crystal, space group, system, experiment, functional, remark, result
CsKMgTe₂, P4̄m2, -, -, LDA, -, calculated direct band gap 1.422 eV
Ru, -, -1.6% biaxial strain in the (10-10) plane, -, PBE, without LO-TO splitting, ω_max(Γ) 281 cm-1
SnSi₄C₃Ge₂, R3m, at 2 GPa, -, LDA, -, V/N 14.8 Å³ per atom
Ti₂W₅, Fmmm, "+2% uniaxial strain along [100], other dimensions held", -, r²SCAN, -, density of states within about 0.2 eV of the Fermi energy 0.805 states/eV per atom
Sr₂ZrTiO₆, Fm3̄m, -, -, PBE, -, calculated density 5.108 g/cm^3; average nearest-neighbor distance 2.161 Å; a 8.111 Å; mean Sr-site bond distance (CN = 12) 2.868 Å
TiZrTaV, Pmm2, -, -, PBE, -, formation enthalpy 0.14 eV per atom
CoAg₂Cu₂, R3m, +1.5% biaxial strain in the (0001) plane, -, PBEsol, -, V/N 13.7 Å³ per atom
MnSiN₂, Pna2₁, +1% biaxial strain in the (010) plane, -, LAK, -, total magnetic moment per atom 0.00 μ_B/atom
Cu₂GeSiO₆, R3, -, -, LDA, -, total magnetic moment per atom 0.20 μ_B/atom
Co₅Cu, P6̄2m, "+3.6% uniaxial strain along [1-100], other dimensions held", -, WC, -, calculated band gap 0.00 eV
LaPd₂In, P6₃/mmc, -, "volume = 21.84 Å³/atom (293 K, diffraction)", PBEsol, -, V/N 21.3 Å³ per atom
zinc-blende InP, F-43m, +1% biaxial strain in the (001) plane, unstrained InP (F-43m): band gap = 1.35 eV (300 K), LDA, -, calculated direct band gap 0.395 eV
MgHgBr₄, -, ultrathin sheet, -, HSE03, -, calculated band gap 3.03 eV
In₅P₃AsSb, R3m, -, -, LDA, doubtful: it includes the strain energy of another functional's geometry, formation enthalpy -0.14 eV per atom
NaSnFBr₂, P4/mmm, -, -, PBE, -, hole effective mass m_h* harmonically averaged over directions 0.084 m0
La₄MgOS₆, P6₃mc, +2% uniaxial strain along [0001], -, PBE, -, ⟨ε_⊥⟩ -0.493 %
SnSi₃CGe₃, Cm, -, -, GFN1-xTB (tight binding), -, V/N 20.5 Å³ per atom
In₂Al₃PAs₄, Cm, -, -, MACE-MPA-0 (machine-learned potential), -, lowest ω_opt(Γ) (< 0 if imaginary) 54.28 cm-1
Ir₈GeSi₇, R3, -, -, MACE-MPA-0 (machine-learned potential), -, V/N 13.4 Å³ per atom
Ga₂TeSe, -, "ultrathin sheet, +2% uniaxial strain in its plane, at right angles to a shortest lattice vector, other dimensions held", -, LDA, doubtful, IP 5.79 eV
D019 MoIr₃, -, -, -, r²SCAN, doubtful, density of states within about 0.2 eV of the Fermi energy 0.650 states/eV per atom
Na4TaO4, I4/m, -, -, revPBE, doubtful: it includes the strain energy of another functional's geometry, formation enthalpy -1.73 eV per atom
SnSi₃, R3m, +1% uniaxial strain along [11-20], -, AM05, -, elastic strain energy 0.887 meV atom⁻¹; σ_uniaxial (tensile > 0) 1.188 GPa
MgCdSSe, P3m1, +2.4% biaxial strain in the (10-10) plane, -, PBE, -, V/N 27.0 Å³ per atom